DFT results

Task: estimate the r2SCAN result for F$_{6}$HfRb$_{2}$ (P$\bar{3}$m1).
Answer: volume 17.1 Å3/atom
When F6HfRb2 (P-3m1) is measured, the volume is 17.43 Å³/atom (diffraction).

Task: estimate the HSE06 result for Ba$_{4}$Nb$_{2}$O$_{9}$ (P6$_{3}$/m).
Answer: theoretical smallest direct band-gap energy E$_{g}$,dir 5.22 eV, theoretical E$_{g}$^SOC 5.22 eV, D$_{calc}$ 5.52 g cm⁻³ and decomposition energy ΔE$_{d}$ (compound minus competing phases) -23 meV atom⁻¹

Q: What does r2SCAN give for Mg$_{3}$Pd$_{2}$Sc$_{3}$ (P$\bar{6}$2m)?
A: The bulk elastic modulus is 74 GPa.

Task: estimate the r2SCAN result for the (21-30) surface of Gd2Tl (P63/mmc).
Answer: workfunction 3.36 eV

Q: What does r2SCAN give for GeZr$_{3}$ (P4$_{2}$/n) (remark: metallic, and in good metals electrons carry most of the heat)?
A: The Debye average elastic wave velocity (v$_{m}$) is 3.22 km/s, the highest acoustic velocity v$_{max}$ over all propagation directions is 5.51 km/s, the minimum acoustic velocity v$_{min}$ over all propagation directions is 2.71 km/s, the polycrystalline specific acoustic impedance ρv_L is 36.1 MRayl and the minimum lattice thermal conductivity at 300 K (Cahill model) is 0.74 W m⁻¹ K⁻¹.

Q: What does r2SCAN+rVV10 give for a (101)-oriented surface of Ag$_{3}$PS$_{4}$ (Pmn2$_{1}$)?
A: The specific surface energy is 0.44 J/m².

Q: What does r2SCAN give for a (11$\bar{2}$)-oriented surface of Ir$_{3}$Ni$_{7}$ (C2/m)?
A: The non-dissociative H$_{2}$O adsorption energy with the r2SCAN functional is -0.51 eV.

Q: What does HSEsol give for BiMo$_{8}$O$_{48}$Sc$_{15}$ (Fmm2)?
A: The heat of formation is -2.88 eV atom⁻¹.